Calculated properties

Li3N [P6/mmm] (-1% uniaxial strain along [0001]) was studied in BLYP, where its volume equals 11.1 Å³/atom. In experiments on unstrained Li3N (P6/mmm), the volume is 11.36 Å³/atom (diffraction).